Calculated properties

vdW-DF3-opt2 run on cubic InP [F-43m] finished: enthalpy of formation = -0.2 eV atom⁻¹ [expt.: formation enthalpy = -75 kJ/mol (298 K, thermochemical tables)]
vdW-DF-cx run on FeGe2 (iron germanide) [I4/mcm] finished: enthalpy of formation = -0.1 eV atom⁻¹
BEEF-vdW run on Lu-Ag compound LuAg2 [I4/mmm] finished: enthalpy of formation = -0.3 eV atom⁻¹
HSE06, corrected for spin-orbit coupling run on EuAuSb (europium gold antimonide) [P63/mmc] finished: enthalpy of formation = -1.0 eV atom⁻¹
OFR2 run on PtCu3 [Pm-3m] finished: enthalpy of formation = -0.1 eV atom⁻¹ [expt.: formation enthalpy = -43.19 kJ/mol, or -0.1119 eV/atom (powder, direct synthesis calorimetry)]
HSEsol run on Rh2FeSn [I4/mmm] finished: enthalpy of formation = -0.6 eV atom⁻¹
HSE06+D3 run on B1 Bi3 O9 Te1 [P63] finished: enthalpy of formation = -1.5 eV atom⁻¹
rVV10 run on CsCdAuS2 (cesium cadmium gold sulfide) [Cmme] finished: enthalpy of formation = -0.8 eV atom⁻¹